GW (G0W0 from PBE) run on TiNiSi [F-43m] finished: theoretical band gap = 1.14 eV
GGA-PBEsol run on HfZrNbN3 (hafnium zirconium niobium nitride) [P3m1] (remark: doubtful: it includes the strain energy of another functional's geometry) finished: formation energy = -1.72 eV per atom
GGA-PBE run on GeZrO4 [Pc] finished: volume = 10.8 Å³ per atom; vs experimental value: GeZrO4 (I41/a): volume 10.41 Å³/atom (diffraction)
GGA-PBEsol run on ScInN2 [P3m1], 4 + 4 superlattice finished: volume = 14.4 Å³ per atom